When ordered BaZr0.5Ti0.5O3 (Fm-3m) (-2% (001) biaxial strain) is calculated with PBEsol, the E_strained − E_unstrained is 12.95 meV per atom and the average in-plane stress (σxx + σyy)/2 (tensile > 0) is -8.007 GPa.

When Al2PAs (P3m1) (-4.5% biaxial strain in the (11-20) plane) is calculated with r2SCAN, the electron effective mass is 0.34 mₑ.

When MoAl5 (P6322) is calculated with r2SCAN, the lattice parameter along the a axis is 4.867 angstrom, the unit cell dimension c is 8.830 angstrom, the mass density is 4.232 g/cm^3 and the avg. NN distance rNN is 2.737 angstrom. In experiments on MoAl5 (P6322), a = 4.912, c = 8.86 Å (diffraction). In experiments on MoAl5 (phase not stated), the density is 3.981 g/cm³ (X-ray).

When ordered NaTa0.5Nb0.5O3 (Fm-3m) is calculated with PBEsol (remark: without LO-TO splitting), the highest phonon wavenumber at q = 0 (without LO–TO splitting) is 954 cm-1.

We ran SevenNet-l3i5 (machine-learned potential) on KMnI3 (P63/mmc) and found that its mean atomic volume is 40 Å³/atom.

When CoAg (Pm-3m) is calculated with PBEsol, the heat of formation is 0.6 eV/atom.

We ran PBEsol on Fe2Pt3Co3 (P4mm) (+2.4% (001) biaxial strain) and found that its lattice parameter along the a axis is 3.826 angstrom, its unit cell dimension c is 6.964 angstrom, its mass density is 14.23 g/cm^3, its avg. NN distance rNN is 2.509 angstrom, its minimum first-shell distance around Pt is 2.546 angstrom and its longest Pt bond length in the first coordination shell is 2.783 angstrom.

We ran PBEsol on ordered AlAs0.5Sb0.5 (Cm) (+1.6% (100) biaxial strain) and found that its theoretical energy band gap is 0.5 eV.

We ran PET-OMat-S (machine-learned potential) on MnGeO4 (Cmmm) (+1% (001) biaxial strain) and found that its E_strained − E_unstrained is 2.111 meV per atom and its average in-plane stress (σxx + σyy)/2 (tensile > 0) is 3.393 GPa.

When yttrium tantalate (YTaO4) (P21) is calculated with AM05, the hole eff. mass (directional harmonic avg.) is 1.843 mₑ.

When Mn2OS (P21/m) (-2.4% (100) biaxial strain) is calculated with SevenNet-l3i5 (machine-learned potential) (remark: doubtful: it relaxed to a cell whose proportions differ from the given one's by over 8%), the E_strained − E_unstrained is 10.87 meV per atom and the average in-plane stress (σxx + σyy)/2 (tensile > 0) is -4.603 GPa.

We ran PBE+D4 on SrAg4AsSb (R3m) (-0.8% uniaxial strain along [0001]) and found that its near-Fermi-level density of states (DOS, window half-width ≈ 0.2 eV) is 0.141 states/eV per atom, its E_strained − E_unstrained is 0.285 meV per atom and its stress along the uniaxial loading direction (positive for tension) is -0.578 GPa.